When zinc blende tungsten mononitride is calculated with DFT-PBE (remark: doubtful: it includes the strain energy of another functional's geometry), the total energy per atom referenced to the wurtzite (B4) structure is 278.1 meV atom⁻¹. When ordered Ta0.2Nb0.8P in #38 is calculated with DFT-PBEsol, the DOS within ~0.2 eV of E_F is 0.227 states/eV per atom. We ran PET-OMat-S (machine-learned potential) on CsSn2Cl5 in #140 (ε_biax = -1% in the (001) plane) and found that its strain energy E_s is 0.503 meV atom⁻¹ and its ⟨σ_∥⟩ (tension positive) is -0.250 GPa. We ran DFT-PBE on bismuth fluoride in #221 and found that its bulk modulus K is 63 GPa. When Ga2AlN3 in P3m1 (P3m1 order with 17% unlike pairs) is calculated with DFT (LDA), the calculated minimum direct band gap is 2.570 eV. Experimentally, Ga2AlN3 (alloy, P63mc) has a band gap of 4.09 eV (film, photoluminescence peak). When Al6Se7 in #11 is calculated with PET-OMat-S (machine-learned potential), the V/N is 21.7 A^3/atom. We ran PET-OMAD-S (machine-learned potential) on ordered Mg0.5Zn0.5O in #6 and found that its V/N is 11.9 A^3/atom. We ran optB88-vdW on a nanosheet of ordered Hf0.5Zr0.5S2 (uniaxial strain of +1% in the sheet plane, transverse to the shortest primitive vector) and found that its conduction band minimum below the vacuum level is 5.52 eV. We ran WC on rock-salt YS in Fm-3m (at 3 GPa) and found that its DOS within ~0.2 eV of E_F is 0.425 states/eV per atom and its Fermi-surface average of v_F is 9.249 10⁵ m/s. When L10 TiGa in P4/mmm (-1.2% uniaxial strain along [001]) is calculated with MACE-MPA-0 (machine-learned potential), the strain energy E_s is 0.782 meV atom⁻¹ and the stress along the uniaxial loading direction (positive for tension) is -1.320 GPa. When ordered CdSe0.5Te0.5 in #166 is calculated with revPBE, the ΔH_f is -0.35 eV per atom. We ran DFT-PBEsol on Gd2CuS4 in #139 and found that its DOS within ~0.2 eV of E_F is 0.187 states/eV per atom, its electron spin polarization in an energy window around E_F is 2.24 % and its max. atomic spin moment m_s is 6.754 Bohr magnetons. We ran DFT-PBE on FeNiO2 in #156 (ε_biax = -3.6% in the (0001) plane) and found that its ⟨σ_∥⟩ (tension positive) is -3.282 GPa. When ordered WS1.5Te0.5 in #156 is calculated with PBE+D3(BJ), the theoretical density is 8.659 g/cm³, the mean nearest-neighbor separation is 2.466 angstrom, the lattice parameter a is 3.234 angstrom, the lattice constant c is 12.52 angstrom and the avg. NN distance at the W site (6 neighbors) is 2.491 angstrom. When tetradymite-type Bi2Se2Te (+1.6% uniaxial deformation along [11-20], cell otherwise fixed) is calculated with DFT (LDA), the strain energy E_s is 2.037 meV atom⁻¹ and the stress along the uniaxial loading direction (positive for tension) is 1.380 GPa. We ran EAM (force field) on Ti in Fm-3m and found that its VRH shear modulus G is 34.02 GPa, its Hill-averaged Young's modulus is 91.52 GPa, its C11 is 119.9 GPa, its C12 is 87.81 GPa and its C44 is 55.98 GPa. Experimentally, Ti (P63/mmc) has a shear modulus of 44.8 GPa (polycrystal, annealed). Experimentally, Ti (hcp, P63/mmc) has a Young's modulus of 120 GPa.